Simulation summary

Q: What does HSE give for tetragonal As2NSr4 (space group I4/mmm, No. 139) (on the lattice of Sr4Au2N)?
A: The calculated E_g is 0.0 eV.

Task: estimate the GGA-PBEsol result for CsNdO2 (space group R-3m) (at 4 GPa).
Answer: lattice parameter along the a axis 3.561 Å, c 19.95 Å, ρ 7.027 g/cm^3 and mean NN distance 2.513 Å
Experiment gives CsNdO2 (β-RbScO2 type, P-6m2) at ambient pressure a density of 6.28 g/cm³ (powder).

Q: What does PET-MAD-S 1.6 (machine-learned potential) give for rhombohedral Li4RaSb2 (space group R-3m, No. 166) (-0.5% biaxial strain in the (0001) plane) (remark: without LO-TO splitting)?
A: The highest phonon wavenumber at q = 0 (without LO–TO splitting) is 365 1/cm.

Q: What does DD-RSH-CAM give for 2H-S2Sn (space group P-3m1, No. 164) (+2.4% uniaxial strain along [11-20])?
A: The calculated lowest direct band-gap energy E_dir is 2.830 eV.
Measurements on unstrained S2Sn (CdI2 type (C6), P-3m1) find a smallest direct gap of 2.88 eV (direct transition, optical absorption).

Q: What does PET-MAD-S 1.6 (machine-learned potential) give for hexagonal La2O3 (space group P-3m1, No. 164) (+1.8% shear strain between [1-100] and [0001])?
A: The isotropic average of the lattice thermal conductivity tensor at room temperature is 2.992 W m⁻¹ K⁻¹, the lattice thermal conductivity perpendicular to the c axis at room temperature is 3.113 W m⁻¹ K⁻¹, the c-axis κ_lat at room temperature is 2.750 W m⁻¹ K⁻¹ and the average lattice thermal conductivity of the isotopically pure crystal at room temperature is 2.993 W m⁻¹ K⁻¹.

Q: What does r²SCAN give for BaBe2PAs (space group I4mm)?
A: The heat of formation is -0.8 eV atom⁻¹.

Task: estimate the GGA-PBEsol result for rhombohedral CoIr3Nb2 (space group R-3m, No. 166).
Answer: magnetic moment 0.1 μ_B/atom

Q: What does GGA-PBEsol give for K4Br3Cl (space group Imm2)?
A: The static relative permittivity is 4.

Q: What does r²SCAN give for monoclinic MgO6V2 (space group C2/m, No. 12) (-1.2% uniaxial strain along [100]) (remark: doubtful: a label or description may not fit the structure that was computed; without LO-TO splitting)?
A: The highest phonon wavenumber at q = 0 (without LO–TO splitting) is 1010 1/cm.
Measurements on unstrained MgO6V2 (monoclinic brannerite-type, C2/m) find a highest zone-centre phonon of 922 cm⁻¹ (powder, 300 K, Raman).

Q: What does r2SCANh give for tetragonal As2Ga4PSb (space group I-4, No. 82)?
A: The V/N is 23 Å³ per atom.

Q: What does DFT-LDA give for InBr2I (space group P-1) (at 2 GPa)?
A: The minimum optical phonon frequency ω_min at the Γ point (imaginary modes negative) is 43.00 1/cm.

Q: What does GGA-PBEsol give for orthorhombic HfN4NbTa2 (space group Pmm2, No. 25)?
A: The minimum optical phonon frequency ω_min at the Γ point (imaginary modes negative) is 142.0 1/cm, the λ is 0.283 and the average distance an electron travels between collisions at room temperature is 6.633 nm.

Task: estimate the GGA-PBEsol result for tetragonal HgMg2O3 (space group I4/mmm, No. 139) (remark: doubtful).
Answer: minimum optical phonon frequency ω_min at the Γ point (imaginary modes negative) 83.95 1/cm

Q: What does GGA-PBEsol give for rhombohedral GaMg5 (space group R32, No. 155)?
A: The basal-plane resistivity due to electron-phonon scattering at room temperature is 11.99 μΩ-cm, the c-axis electron-phonon resistivity at room temperature is 9.161 μΩ-cm, the λ is 0.425 and the average distance an electron travels between collisions at room temperature is 11.03 nm.

Task: estimate the r²SCAN result for orthorhombic AgIrRu2 (space group Pmmm, No. 47).
Answer: heat of formation 0.4 eV atom⁻¹

Q: What does DFT-LDA give for tetragonal Al3P2Sb (space group P-4m2, No. 115)?
A: The calculated E_g is 0.6 eV.

Task: estimate the GGA-PBEsol result for tetragonal Na2S4SiZn (space group I-4, No. 82).
Answer: static relative permittivity 9

Q: What does GGA-PBEsol give for L12 AgCu3 (space group Pm-3m)?
A: The minimum optical phonon frequency ω_min at the Γ point (imaginary modes negative) is 133.9 1/cm.

Q: What does MACE-MPA-0 (machine-learned potential) give for HfTi2C (space group Cmmm) (remark: without LO-TO splitting)?
A: The highest phonon wavenumber at q = 0 (without LO–TO splitting) is 508 1/cm.

Task: estimate the r²SCAN result for monoclinic AlGaO3 (space group Cm, No. 8).
Answer: ρ 3.661 g/cm^3, mean NN distance 1.782 Å, lattice parameter along the a axis 8.375 Å, lattice constant b 5.399 Å, c 2.903 Å and cell angle beta (conventional cell) 90.01 degrees

Task: estimate the PET-OMat-S+D3(BJ) (machine-learned potential) result for pyrite-type CoPS.
Answer: heat of formation -0.7 eV atom⁻¹

Task: estimate the SevenNet-l3i5 (machine-learned potential) result for rhombohedral As2B4PSb (space group R3m, No. 160) (+1% biaxial strain in the (11-20) plane, other dimensions held) (remark: without LO-TO splitting).
Answer: highest phonon wavenumber at q = 0 (without LO–TO splitting) 717 1/cm

Task: estimate the PET-OMat-S+D3(BJ) (machine-learned potential) result for rhombohedral Cd7S2Se2Te3 (space group R3m, No. 160) (on the lattice of Hg7S2Se2Te3).
Answer: minimum optical phonon frequency ω_min at the Γ point (imaginary modes negative) 15.44 1/cm

Task: estimate the HSE12s result for tetragonal La2NiP2 (space group I4/mmm, No. 139).
Answer: calculated E_g 0.0 eV

Q: What does HSE give for monoclinic Cu2In2Se5Zn (space group Cm, No. 8)?
A: The calculated E_g is 0.8 eV.

Q: What does HISS give for TaNi2 (space group P6/mmm) (on the lattice of MoNi2)?
A: The magnetic moment is 0.2 μ_B/atom.

Q: What does PET-OMAD-S (machine-learned potential) give for MgCdSTe (space group R3m) (-1% biaxial strain in the (0001) plane)?
A: The strain-induced change in total energy is 1.365 meV per atom and the direction-averaged in-plane stress σ_ip (positive for tension) is -0.782 GPa.

Q: What does r²SCAN give for 2H-Te2V?
A: The highest spin magnetic moment among all atomic sites is 1.233 μB.

Q: What does HSE give for tetragonal As2Cr3O2Sr2 (space group I-4m2, No. 119) (at 8 GPa)?
A: The V/N is 16 Å³ per atom.

Task: estimate the GGA-PBEsol result for Ca2N2H (space group C2/c).
Answer: bulk modulus B 55 GPa

Q: What does GGA-PBEsol give for triclinic AsAu2S4Sb (space group P1, No. 1) (-3% biaxial strain in the (010) plane, other dimensions held) (remark: without LO-TO splitting)?
A: The highest phonon wavenumber at q = 0 (without LO–TO splitting) is 415 1/cm.

Q: What does HSE give for cubic OTaTi3 (space group Pm-3m, No. 221)?
A: The heat of formation is -1.1 eV atom⁻¹.